{"formula": "monoclinic Ba₂RbP₅O₁₅", "sg": "Pc", "xc": "hybrid DFT (HSE06)", "formation energy [eV/atom]": -2.6}
{"formula": "rock-salt InTe", "experimental value": "InTe (I4/mcm): formation enthalpy -71.2 kJ/mol, or -0.369 eV/atom (298.15 K, direct synthesis in a calorimetric bomb)", "xc": "SCAN", "formation energy [eV/atom]": -0.3}
{"formula": "CeCoIn5", "sg": "P4/mmm", "experimental value": "volume 22.80 Å³/atom (diffraction)", "xc": "B3LYP", "volume [Å³/atom]": 25}
{"formula": "hexagonal Cs₃As", "sg": "P6₃cm", "case": "on the r2SCAN+rVV10 structure", "xc": "G0W0@PBE", "calculated least direct gap [eV]": 0.79}
{"formula": "alpha-PtZr", "experimental value": "PtZr (Pm-3m): volume 18.13 Å³/atom (diffraction)", "xc": "HSE06+D3", "volume [Å³/atom]": 18}
{"formula": "cubic CdSe", "sg": "F4̄3m", "experimental value": "CdSe (P63mc): bulk modulus 55 GPa", "xc": "r2SCAN0", "bulk modulus [GPa]": 54}
{"formula": "K2CuGa3Se6", "sg": "C2/c", "xc": "DFT (r2SCAN)", "formation energy [eV/atom]": -1.0}
{"formula": "monoclinic Ca₄LaO₁₀B₃", "sg": "Cm", "xc": "DFT (PBE)", "elastic constant C33 [GPa]": 148, "elastic constant C44 [GPa]": 31.9, "elastic constant C66 [GPa]": 40.4}
{"formula": "inverse spinel Fe₂MgO₄", "sg": "Imma", "xc": "HSE06+D3", "remark": "D3 may have made this false", "calculated least direct gap [eV]": 3.13}
{"formula": "B1 PbTe", "experimental value": "refractive index 5.7 (rock salt, 300 K)", "xc": "DFT-LDA", "remark": "of the electrons alone, at long wavelengths", "refractive index": 5.74, "birefringence": 0.000}
{"formula": "monoclinic BiCsGeS₄", "sg": "P2₁/c", "experimental value": "volume 28.72 Å³/atom (153 K, diffraction)", "xc": "vdW-DF3-opt2", "volume [Å³/atom]": 28}
{"formula": "Sb2O5", "sg": "C2/c", "experimental value": "volume 11.37 Å³/atom (diffraction)", "xc": "DFT-LDA", "volume [Å³/atom]": 11}
{"formula": "zinc-blende MgS", "experimental value": "MgS (Fm-3m): volume 17.61 Å³/atom (diffraction)", "xc": "LAK", "volume [Å³/atom]": 23}
{"formula": "ZnWO4", "sg": "P2/c", "xc": "MS2", "elastic constant C33 [GPa]": 294, "elastic constant C44 [GPa]": 67.0, "elastic constant C66 [GPa]": 26.1}
{"formula": "spinel Cr₂HgSe₄", "experimental value": "a = 10.737 Å (cubic spinel, 300 K, X-ray diffraction)", "xc": "DFT (PBE)", "lattice constant a [Å]": 10.886}
{"formula": "scheelite-type SrMoO4", "sg": "I41/a", "experimental value": "a = 5.38, c = 11.97 Å (scheelite type)", "xc": "vdW-DF3-opt2", "lattice constant a [Å]": 5.400, "lattice constant c [Å]": 11.970}